Simulation summary

Task: estimate the revTPSS result for gallium phosphide.
Answer: longitudinal elastic wave velocity 6.05 km s⁻¹, S-wave velocity VS 3.54 km s⁻¹ and θ_Debye 424 K
When it is measured, the longitudinal speed of sound is 6.33 km/s, the transverse speed of sound is 3.75 km/s and the Debye temperature is 456 K (zincblende).

Q: What does LAK give for 211 MAX phase AlNb₂C?
A: The longitudinal elastic wave velocity is 7.34 km s⁻¹, the S-wave velocity VS is 4.34 km s⁻¹ and the θ_Debye is 581 K.
In experiments on it, the longitudinal speed of sound is 7165 m/s (211 MAX phase), the transverse speed of sound is 4.306 km/s (polycrystal, ultrasonic speeds of sound) and the Debye temperature is 540 K (polycrystal, calorimetric, low-temperature heat capacity).

Task: estimate the DFT (LDA) result for orthorhombic lanthanum nickel carbide [Amm2].
Answer: longitudinal elastic wave velocity 6.30 km s⁻¹, S-wave velocity VS 3.56 km s⁻¹ and θ_Debye 495 K
When LaNiC2 (Amm2) is measured, the Debye temperature is 445 K (orthorhombic Amm2, calorimetric, low-temperature specific heat).

Q: What does SCAN give for pyrite-type platinum diarsenide?
A: The longitudinal elastic wave velocity is 5.28 km s⁻¹, the S-wave velocity VS is 3.11 km s⁻¹ and the θ_Debye is 391 K.
In the lab, PtAs2 (Pa-3) shows a Debye temperature of 325 K (approximate).